| Crystal | Space group | System | Functional | Result | lab value |
|---|---|---|---|---|---|
| HgBaBi | P-6m2, No. 187 | - | PBE | lowest zone-center optical phonon frequency (negative if imaginary) -37.98 cm-1 | - |
| ordered Cd0.5Zn0.5Te | P3m1, No. 156 | - | LDA | lowest zone-center optical phonon frequency (negative if imaginary) 33.85 cm-1 | - |
| Sn4SSeTe2 | Pm, No. 6 | - | PET-OMAD-S (machine-learned potential) | lowest zone-center optical phonon frequency (negative if imaginary) 33.58 cm-1 | - |
| Li2NbAsO6 | R3, No. 146 | - | PBEsol | lowest zone-center optical phonon frequency (negative if imaginary) 162.5 cm-1 | - |
| Pt2NiAg2Cu7 | Pmmm, No. 47 | - | EAM (force field) | lowest zone-center optical phonon frequency (negative if imaginary) 56.51 cm-1 | - |
| c-BN | - | -0.8% isotropic strain within the (001) plane | PBE | lowest zone-center optical phonon frequency (negative if imaginary) 1038 cm-1; mean high-frequency relative permittivity 4.594 | unstrained BN (F-43m): electronic permittivity = 4.5 |
| GaAlPAs | Pmm2 | -0.5% biaxial strain in the (001) plane | PBEsol | lowest zone-center optical phonon frequency (negative if imaginary) 59.71 cm-1; mean high-frequency relative permittivity 10.46; orientationally averaged refractive index in the long-wavelength limit 3.233 | - |
| cubic SrTiO3 | - | uniaxial [110] strain of +2% | rigid-ion Morse (force field) | lowest zone-center optical phonon frequency (negative if imaginary) 157.5 cm-1 | - |